- Cu4TeSe5 in #59: DFT-r2SCAN volume per atom 21.0 A^3/atom
- Sc2Cu in #62: DFT-r2SCAN volume per atom 19.6 A^3/atom
- VNi3 in #59: DFT-r2SCAN volume per atom 10.9 A^3/atom; vs expt.: VNi3 (I4/mmm): volume = 11.14 Å³/atom (diffraction)
- Mg2NiSn in #194: DFT-r2SCAN volume per atom 18.1 A^3/atom
- Li4TlSbO6 in #5: DFT-r2SCAN volume per atom 10.5 A^3/atom
- Ba2Au3In5 in #72: DFT-r2SCAN volume per atom 27.1 A^3/atom
- CrMn2Zn in #225: DFT-r2SCAN volume per atom 14.2 A^3/atom
- LaCr2Al20 in #227: DFT-r2SCAN volume per atom 16.4 A^3/atom; vs expt.: volume = 16.75 Å³/atom (293 K, diffraction)
- FePtSb6 in #12: r2SCAN+rVV10 volume per atom 24.4 A^3/atom
- Cs3ScV2O8 in P-3m1: DFT-r2SCAN volume per atom 18.0 A^3/atom
- TaV in Cmcm: DFT-r2SCAN volume per atom 15.8 A^3/atom
- Cs3Sm3ZrS8 in R-3m: r2SCAN+rVV10 volume per atom 30.6 A^3/atom
- Sc3MgRu in #51: DFT-r2SCAN volume per atom 21.4 A^3/atom
- Zr2PdCu3In2 in #115: DFT-r2SCAN volume per atom 16.7 A^3/atom
- LaCu3Zn2 in #63: DFT-r2SCAN volume per atom 16.8 A^3/atom
- Cr2GeN in #63: DFT-r2SCAN volume per atom 11.7 A^3/atom
- Co2Ge3Se3 in R-3: DFT-r2SCAN volume per atom 17.8 A^3/atom; vs expt.: Co2Ge3Se3 (R3): volume = 17.86 Å³/atom (diffraction)
- Ti4VPd in #12: DFT-r2SCAN volume per atom 16.1 A^3/atom
- Rb3Sr2NpTe6 in #12: r2SCAN+rVV10 volume per atom 39.9 A^3/atom
- Mo4ZnGaC2 in #187: DFT-r2SCAN volume per atom 13.2 A^3/atom
- K2Np2VS6 in #12: r2SCAN+rVV10 volume per atom 26.2 A^3/atom
- Cs3Pr2ErTe6 in #12: r2SCAN+rVV10 volume per atom 40.5 A^3/atom
- ZrCuGe in I4/mmm: DFT-r2SCAN volume per atom 16.3 A^3/atom
- HfZr4N6 in #63: DFT-r2SCAN volume per atom 12.2 A^3/atom
- Sr5CaZn4 in #123: DFT-r2SCAN volume per atom 33.1 A^3/atom
- RhPtSb6 in #12: r2SCAN+rVV10 volume per atom 25.7 A^3/atom
- Sc3Rh3Ge2As in #189: DFT-r2SCAN volume per atom 16.4 A^3/atom
- titanium(III) sulfide (Ti2S3) in #15: DFT-r2SCAN volume per atom 17.5 A^3/atom
- La8GaBi5 in #82: r2SCAN+rVV10 volume per atom 33.5 A^3/atom
- Mg4PdPt2Au in #166: DFT-r2SCAN volume per atom 16.0 A^3/atom
- CaCuSn in #44: DFT-r2SCAN volume per atom 22.1 A^3/atom
- Sc6As3P2Te in #12: DFT-r2SCAN volume per atom 20.7 A^3/atom